Simulation summary

rhombohedral Ca₂HgB₂O₆ (space group R3̄m, #166)
functional: r²SCAN
remark: doubtful
m_h* (harmonic average over directions): 1.323 m₀

double perovskite Cs2AgInF6 (space group Fm-3m)
functional: MACE-MPA-0 (machine-learned potential)
mean atomic volume: 19.9 Å³/atom

hexagonal TaVN₂ (space group P6̄, #174), ε_[11̄00] = -0.75%, uniaxial
functional: PBEsol
remark: doubtful
near-Fermi-level density of states (DOS, window half-width ≈ 0.4 eV): 0.310 states/eV per atom

tetragonal Fe₂Co₂N (space group P4/mmm, #123)
functional: LDA
remark: doubtful: it includes the strain energy of another functional's geometry
formation energy: -0.11 eV atom⁻¹

gallium-II (space group I4̄3d, #220)
functional: LAK
near-Fermi-level density of states (DOS, window half-width ≈ 0.2 eV): 0.359 states/eV per atom

In2TeSe, sheet
functional: PBEsol
lattice parameter a: 4.145 Å
avg. NN distance r_NN: 2.734 Å
vertical distance between the top and bottom atoms: 5.440 Å

rutile SnO2 (space group P42/mnm), +1.5% biaxial strain in the (001) plane, other dimensions held
functional: PBE
m_h* (harmonic average over directions): 1.503 m₀
half-trace of the in-plane stress tensor (compression negative): 4.745 GPa

trigonal Ru₂NiGe₂Si (space group P3m1, #156), at 12 gigapascals
functional: optB88-vdW
near-Fermi-level density of states (DOS, window half-width ≈ 0.2 eV): 0.937 states/eV per atom

tetragonal GaAl₂SbAs₂ (space group I4̄m2, #119), at 4 gigapascals
functional: HSE06@PBE
theoretical lowest direct bandgap: 1.852 eV

monoclinic Ge₅Si₃ (space group Cm, #8), ε_[010] = -2%, uniaxial
functional: mBJ
theoretical lowest direct bandgap: 0.636 eV

trigonal Sn₄SiGe₃ (space group P3m1, #156)
functional: PBE
lattice parameter a: 4.350 Å
unit-cell parameter c: 14.30 Å
density ρ: 5.106 g/cm3
avg. NN distance r_NN: 2.617 Å

paraelectric lithium niobate
functional: PBEsol
formation energy: -2.60 eV atom⁻¹
experimental value: LiNbO3 (R3c): formation enthalpy = -1338 kJ/mol, or -2.774 eV/atom

trigonal Sn₂S₃Se (space group P3m1, #156), (112̄0) plane strained biaxially by +3%
functional: PBE+D3(BJ)
lattice strain perpendicular to the (112̄0) planes: -0.918 %

Ga2TeSe (space group Fmmm), +0.5% biaxial strain in the (001) plane
functional: PBEsol
remark: doubtful: the gap is so narrow that the bands may be crossed or inverted
theoretical band gap E_g: 0.03 eV
experimental value: GaTe0.5Se0.5 (alloy, monoclinic, C2/m): band gap = 1.8 eV (nanostructure, photoluminescence)

cubic Ni₄TiPbO₈ (space group F4̄3m, #216)
functional: PBEsol
remark: not the ground state
formation energy: -1.22 eV atom⁻¹

ReSeTe (space group Pm)
functional: LDA
remark: doubtful: it includes the strain energy of another functional's geometry
formation energy: -0.12 eV atom⁻¹